First-principles data

K2Li2TiSe4 [C222, orthorhombic] by PBEsol -> formation energy -1.25 eV per atom
Zr3Se5Te [P3m1, trigonal] by rVV10 -> bulk modulus 34 GPa
WRu2Ni [P4/mmm], +1% uniaxial strain along [001] by MACE-MPA-0 (machine-learned potential) -> lowest optical phonon at the zone centre (negative if imaginary) 112.5 cm⁻¹
Pb2Ge2STe3 [R3m], +1.2% biaxial strain in the (0001) plane by PBEsol -> calculated smallest direct gap 0.547 eV
PtAg5 [P-62m, hexagonal] by PBEsol -> phonon-limited resistivity at 300 K 2.7 μΩ cm
ordered In0.5Ga0.5P [P3m1, trigonal], under uniaxial strain of -2.25% in the [1-100] direction, other dimensions fixed by r2SCAN -> energy relative to the unstrained cell 5.152 meV/atom, uniaxial stress, positive in tension -3.144 GPa
Nb3Pd2 [I4/mmm, tetragonal], +3% (001) biaxial strain by PET-OMat-S (machine-learned potential) -> lowest optical phonon at the zone centre (negative if imaginary) 60.83 cm⁻¹
ZrNb2C2 [Immm, orthorhombic] by PBEsol+DMFT -> calculated band gap 0.00 eV
Ba2AuIn3 [Cm, monoclinic] by CHGNet 0.3.0 (machine-learned potential) (remark: without LO-TO splitting) -> highest zone-center phonon 78 cm⁻¹
beta-arsenic telluride, [0001] axis strained uniaxially by -1.5% by r2SCAN+D3(BJ) (remark: without LO-TO splitting) -> highest zone-center phonon 205 cm⁻¹; vs experiment: unstrained As2Te3 (R-3m): highest zone-centre phonon 198.3 cm⁻¹ (powder, 295 K, Raman scattering)
tristrontium silicate [I4/mcm, tetragonal] by r2SCAN -> static dielectric constant 18.9
BaGaAlSe4 [P4/nbm, tetragonal], -1.5% (001) biaxial strain by HSE06 (remark: without LO-TO splitting) -> highest zone-center phonon 402 cm⁻¹
Ru5Ni [P-6m2, hexagonal], [1-100] axis strained uniaxially by +3.6% by PBEsol -> lowest optical phonon at the zone centre (negative if imaginary) 82.43 cm⁻¹
Sc3Ir3Co3AlIn2 [Imm2, orthorhombic] by r2SCAN -> calculated band gap 0.00 eV
Hf2SnSTe5 [Cm, monoclinic] by rVV10 -> density 6.719 g/cm³, mean distance to the nearest neighbour 2.786 Å, lattice constant a 7.234 Å, lattice constant b 12.16 Å, lattice constant c 6.438 Å, β of the conventional cell 90.77 °
Li6AsSb [P-6m2] by PBEsol -> formation energy -0.66 eV per atom
Ga2As2STe5 [R3m, rhombohedral] by BEEF-vdW -> calculated band gap 0.00 eV
Ta2Zr2Ru [I4/mmm], on the lattice of Ta2Nb2Ru by HSE06 -> calculated band gap 0.00 eV
Ag3AlGa2Se6 [P31m, trigonal] by r2SCAN -> formation energy -0.47 eV per atom
MgPbSe2 [P-3m1, trigonal] by optB88-vdW -> hole mass (harmonic mean over directions) 0.252 m_e, shear modulus (Hill average) 26.91 GPa, Young's modulus (Hill average) 68.95 GPa, elastic constant C11 85.70 GPa, elastic constant C12 34.32 GPa
ordered In0.5Ga0.5N [P-4m2, tetragonal] by HSE06 (remark: doubtful: it includes the strain energy of another functional's geometry) -> energy of mixing from GaN and InN in the F-43m structure 52.11 meV/atom
MgTiF6 [Fm-3m] by mBEEF (remark: doubtful) -> hole mass (harmonic mean over directions) 3.236 m_e
Pt3Ge2 [P-3m1, trigonal] by PBEsol -> formation energy -0.33 eV per atom
MoNi [Pmma, orthorhombic] by MACE-MPA-0 (machine-learned potential) (remark: without LO-TO splitting) -> highest zone-center phonon 201 cm⁻¹
Al6Si5 [R-3c] by MS-B86bl -> volume 19.4 Å³ per atom
BaMnSO [P21/m], on the lattice of BaCoSO by r2SCAN -> magnetic moment 0.00 μB per atom
Zr3GeO8 [I-42m], +2% biaxial strain in the (110) plane by PBEsol -> calculated band gap 3.89 eV
CuAl2-type AgIn2 by vdW-DF-cx -> volume 22.0 Å³ per atom; vs experiment: volume 22.17 Å³/atom (diffraction)
KAu2P2 [I4/mmm, tetragonal], lattice parameters set to KRh2P2 values by HISS -> calculated band gap 0.00 eV
CdCuOS [P4/nmm, tetragonal], +0.75% (100) biaxial strain by r2SCAN+SOC -> volume 16.4 Å³ per atom
ScAlN2 [P4/nmm], at 1.5 GPa by PBEsol -> volume 9.8 Å³ per atom
tungsten triselenide [Pm-3m, cubic], +0.8% (001) biaxial strain by SOGGA11 (remark: doubtful: the k-mesh, or the interpolation on it, may be too coarse; without LO-TO splitting) -> highest zone-center phonon 222 cm⁻¹